Task: estimate the r²SCAN+rVV10 result for tetragonal intermetallic Cs2HgPb in #121.
Answer: net moment 0.0 μB/atom

Task: estimate the r²SCAN+rVV10 result for Cs2InBr5 in Cmcm.
Answer: net moment 0.0 μB/atom

Task: estimate the r2SCAN meta-GGA result for cubic intermetallic Mg2MnZn in #216.
Answer: net moment 1.0 μB/atom

Q: What does r²SCAN+D4 give for SbOCl5 in P-1?
A: The net moment is 0.0 μB/atom.

Q: What does r²SCAN+U give for monoclinic lithium nickel aluminum oxide Li2NiAlO4 in #10?
A: The net moment is 0.0 μB/atom.

Q: What does r²SCAN+U+rVV10 give for Cs3Mn2F9 in Cm (remark: the magnetic order is undecided)?
A: The net moment is 0.6 μB/atom.

Q: What does r2SCAN meta-GGA give for tetragonal Heusler Rh2CoSb?
A: The net moment is 0.6 μB/atom.
Experimentally, Rh2CoSb (I4/mmm) has a saturation moment per atom of 0.65 μB (tetragonal D0_22 Heusler, single crystal, 2 K, magnetometry).

Q: What does DFT (PBE) give for orthorhombic intermetallic YRhGa in #62?
A: The net moment is 0.0 μB/atom.

Q: What does r2SCAN meta-GGA give for CaCO2(BF4)F in C2221?
A: The net moment is 0.0 μB/atom.

Q: What does r²SCAN+U give for RbNiFeF6 in Pmmm?
A: The net moment is 0.0 μB/atom.

Q: What does r²SCAN+rVV10 give for rhombohedral potassium magnesium phosphide K4MgP2 in #166?
A: The net moment is 0.0 μB/atom.

Task: estimate the r2SCAN meta-GGA result for triclinic aluminum zirconium fluoride AlZrF6 in #2.
Answer: net moment 0.1 μB/atom